[HSE06] epsilon-FeSi (remark: doubtful: the step to a band edge, which was taken from another method's bands, may not hold here): theoretical smallest direct gap = 1.450 eV; vs experiment: smallest direct gap 0.07 eV (cubic FeSi (B20), single crystal, 7 K, spectroscopic ellipsometry)
[PBE+D3(BJ)] BiSbTe₃ [R3m]: lattice constant a = 4.330 Å, lattice constant c = 30.04 Å, density = 7.287 g/cm³, mean distance to the nearest neighbour = 3.063 Å, mean spacing of the layers = 10.02 Å
[PBEsol] CaMn2P2 [P-3m1]: lattice constant a = 3.730 Å, lattice constant c = 6.693 Å, density = 4.364 g/cm³, mean distance to the nearest neighbour = 2.357 Å, shortest distance between two atoms = 2.229 Å
[revPBE] CoFe [Pm3̄m]: net moment = 2.16 μB/atom; vs experiment: saturation moment per atom 2.35 μB (CsCl type (B2), atomically ordered)
[PW91] hexagonal diamond Si(112̄0) slab, 9.5 Å thick hydrogen-passivated film: theoretical smallest direct gap = 1.814 eV; vs experiment: bulk Si (Fd-3m): smallest direct gap 3.4 eV (300 K)
[RPBE] Ba₂TiHfO₆ [Fm3̄m]: theoretical band gap = 2.58 eV; vs experiment: BaHf0.5Ti0.5O3 (alloy, amorphous): optical gap 4.6 eV (film, spectroscopic ellipsometry)
[r²SCAN] Li₂Mg₃As₂Se [P4/mmm], antimony replacing magnesium (SbMg) (9-fold site), doped with 8.33% antimony: density of states within about 0.4 eV of the Fermi level = 0.186 states/eV per atom
[PBE] MgZnO2 [Pmn21], Mn substituting for Zn, 1 in 8: lattice constant a = 3.306 Å, lattice constant b = 5.688 Å, lattice constant c = 5.251 Å, mean distance from the doped site to its 4 nearest neighbours = 2.053 Å, change in volume per atom = 0.529 %
[HSE06] Zn2SnGeO6 [R3]: theoretical band gap = 3.34 eV
[LDA] Zn₂SO [P4/mmm]: theoretical band gap = 0.00 eV; vs experiment: ZnO0.5S0.5 (alloy): band gap 2.6 eV (films by pulsed laser deposition and ALD)
[PBEsol] AuCuSn₂, (010) thin film, thickness ≈ 11 Å, indexed as {0001} in the underlying hexagonal cell, In substituted for the outermost Sn: theoretical band gap = 0.00 eV
[vdW-DF2] Sn₂Si₉Ge [Fmm2] (remark: doubtful: it includes the strain energy of another functional's geometry): energy of formation = 0.25 eV/atom
[r²SCAN] WRuSi [P6̄2m]: density of states within about 0.4 eV of the Fermi level = 0.807 states/eV per atom
[r2SCAN+D3(BJ)] Sc2TaNbO8 [P2], neutral O vacancy (site 3 of 4), 24-atom cell, from the pure elements (remark: doubtful: it includes the strain energy of another functional's geometry): defect formation energy = 7.21 eV
[PBE+D3(BJ)] In₂AsSb [P3m1]: volume = 31.8 Å³/atom
[PBE] AlF₃ [Pm3̄m], titanium replacing aluminum (TiAl), 1-in-8 replacement: substitution energy = 1.19 eV